Computed values

* AlPt₅ [No. 12]: r²SCAN formation energy per atom -0.46 eV per atom
* O₄SnSr₂ [No. 138]: r²SCAN formation energy per atom -2.64 eV per atom
* AlAs₃In₅Sb₃ [No. 38]: SevenNet-l3i5 (machine-learned potential) formation energy per atom -0.01 eV per atom
* Mg₄Se₄SnTe [No. 8]: HSE formation energy per atom -1.06 eV per atom
* Co₄Ga [No. 87]: MACE-MPA-0 (machine-learned potential) formation energy per atom -0.08 eV per atom
* Ba3Sr3BiSb2Cl3 [Cm]: HSE formation energy per atom -1.71 eV per atom
* Ca2Y2Au3 [R-3m]: GGA-PBEsol formation energy per atom -0.68 eV per atom
* V2WPd12 [I4/m]: BEEF-vdW formation energy per atom -0.13 eV per atom
* ordered Sr₂ZnSb₀.₅P₁.₅ [No. 8]: BEEF-vdW (remark: doubtful: it includes the strain energy of another functional's geometry) formation energy per atom -0.91 eV per atom
* Co₂Cu₃Ni₂ [No. 160]: GGA-PBEsol formation energy per atom 0.04 eV per atom
* Ba2AlGa3Se8 [Pm]: AM05 (remark: doubtful: it includes the strain energy of another functional's geometry) formation energy per atom -1.21 eV per atom
* Bi3As5Te6 [Pm]: GGA-PBEsol formation energy per atom -0.03 eV per atom
* Al₆Au₃Sr₂ [No. 189]: r²SCAN formation energy per atom -0.56 eV per atom
* Li4Sr4BiSb3 [I4mm]: GGA-PBEsol formation energy per atom -0.94 eV per atom
* Heusler Co₂SiTi: GGA-PBEsol formation energy per atom -0.73 eV per atom [measured: formation enthalpy = -245 kJ/mol (give or take 0.018, at 298 K, by direct synthesis calorimetry)]
* Pt3Te2 [R32]: r²SCAN formation energy per atom -0.26 eV per atom
* ordered AgInS₀.₅Se₁.₅ [No. 5]: PET-OMat-S (machine-learned potential) formation energy per atom -0.43 eV per atom
* AgCrSrTe₃ [No. 11]: BEEF-vdW (remark: doubtful: it includes the strain energy of another functional's geometry) formation energy per atom -0.64 eV per atom
* Fe5Ni7 [C2/m]: MACE-MPA-0 (machine-learned potential) formation energy per atom -0.04 eV per atom
* NiPtY [No. 189]: r²SCAN formation energy per atom -0.82 eV per atom
* Ir5Pt [Cmmm]: HSE (remark: doubtful: it includes the strain energy of another functional's geometry) formation energy per atom 0.05 eV per atom
* Au₂Ba₂O₈Sr₃ [No. 42]: LDA (remark: doubtful: it includes the strain energy of another functional's geometry) formation energy per atom -2.34 eV per atom
* ordered Zr₁.₅Ti₀.₅Ta₃Si₄ [No. 1]: r²SCAN formation energy per atom -0.82 eV per atom
* PdPtS₄ [No. 12]: LDA (remark: doubtful: it includes the strain energy of another functional's geometry) formation energy per atom -0.43 eV per atom